Computed values

Q: What does N12 give for orthorhombic Au₂Ru₂MoTa (space group Amm2)?
A: The volume is 15.9 Å³ per atom.

In the lab, Ni3Sn (Pm-3m) shows a volume of 13.03 Å³/atom (diffraction).
Q: What does LAK give for L12 Ni3Sn (space group Pm-3m)?
A: The volume is 13.3 Å³ per atom.